DFT results

Task: estimate the r2SCAN+rVV10 result for cubic BaF2 (Fm-3m).
Answer: ω_max(Γ) with LO-TO splitting 347 cm⁻¹ and LO(Γ) frequency 347 cm⁻¹
In the lab, it shows a zone-centre LO phonon of 326 cm⁻¹ (infrared absorption).

Task: estimate the DFT-HSE06 result for matlockite-type SrClF.
Answer: isotropic shear modulus 24.9 GPa, aggregate Young's modulus 64.0 GPa, ν (polycrystalline) 0.286, elastic constant C11 87.9 GPa, elastic constant C12 26.1 GPa and elastic constant C13 38.5 GPa
In experiments on it, the C11 is 93.8 GPa (ultrasonic and Brillouin scattering) and the C12 is 29.6 GPa (ultrasonic and Brillouin scattering).

Q: What does B3LYP give for TaCl4 (C2/m)?
A: The E_f is -1.49 eV atom⁻¹.
Experimentally, it has a formation enthalpy of -1.461 eV/atom (monoclinic, 298 K).

Task: estimate the DFT-PBEsol result for YNaTe4O10 (P42/nbc).
Answer: lattice parameter a 8.947 Å and c-axis length 13.398 Å
Measurements on YNaTe4O10 (P42/nbc) find a = 8.934, c = 13.485 Å (298 K, diffraction).

Task: estimate the vdW-DF3-opt2 result for IrS2 (Pnma).
Answer: E_f -0.49 eV atom⁻¹
Experiment gives it a formation enthalpy of -138 kJ/mol.

Task: estimate the RPBE result for NbI5 (P-1) (remark: it relaxed far from the starting structure).
Answer: lattice parameter a 8.737 Å, length of lattice vector b 10.106 Å, c-axis length 12.133 Å, interaxial angle alpha 113.99 deg, ∠(a, c) 82.02 deg and angle between the a and b axes 122.21 deg
In experiments on NbI5 (P-1), a = 7.591, b = 10.322, c = 6.977 Å (X-ray diffraction, on the paper's own axes).

Q: What does PBE0 give for C15 Ir2Gd?
A: The net magnetization is 2.38 μB per atom.
In the lab, it shows a saturation moment per atom of 2.28 μB (cubic Laves).

Task: estimate the DFT-PBEsol result for MnV2O4 (Fd-3m).
Answer: volume 10.3 Å^3/atom
Experimentally, it has a volume of 11.04 Å³/atom (diffraction).

Q: What does DFT-r2SCAN give for orthorhombic IrV?
A: The lattice parameter a is 5.756 Å, the length of lattice vector b is 6.743 Å and the c-axis length is 2.814 Å.
As measured, IrV (Cmmm) has a = 5.791, b = 6.756, c = 2.796 Å (diffraction, on the paper's own axes).

Q: What does PET-MAD, harmonic, on a structure that the potential relaxed and DFT didn't give for rock-salt PbSe (Fm-3m) (remark: without LO-TO splitting)?
A: The highest Γ-point phonon frequency is 46 cm⁻¹.
When it is measured, the zone-centre TO phonon is 44 cm⁻¹ (300 K).

Q: What does optB88-vdW give for rock salt YbSe (Fm-3m)?
A: The elastic constant C33 is 145 GPa, the elastic constant C44 is 29.0 GPa and the elastic constant C66 is 29.0 GPa.

Q: What does r2SCAN+D4 give for SrHI3O9 (P21/c)?
A: The lattice parameter a is 7.042 Å, the length of lattice vector b is 15.939 Å, the c-axis length is 7.327 Å and the ∠(a, c) is 93.42 deg.

Task: estimate the PBE+U result for NiO (Fm-3m) (remark: without LO-TO splitting).
Answer: highest Γ-point phonon frequency 349 cm⁻¹
In experiments on it, the highest zone-centre phonon is 399 cm⁻¹ (at room temperature, by infrared reflectivity, on a single crystal).

Task: estimate the vdW-DF-cx result for TiOBr (Pmmn).
Answer: lattice parameter a 3.348 Å, length of lattice vector b 4.010 Å and c-axis length 7.956 Å
Measurements on it find a = 3.485 Å (short in-plane axis, on the paper's own axes).

Q: What does B3LYP give for PbTlI3 (Cmcm) (on the r2SCAN+rVV10 structure)?
A: The calculated band gap Eg is 3.18 eV.
As measured, PbTlI3 (Cmcm) has a band gap of 2.3 eV.

Task: estimate the DFT-r2SCAN result for CoB (Pnma).
Answer: lattice parameter a 5.115 Å and c-axis length 3.882 Å
When CoB (Pnma) is measured, a = 5.243, b = 3.037, c = 3.948 Å (diffraction, on the paper's own axes).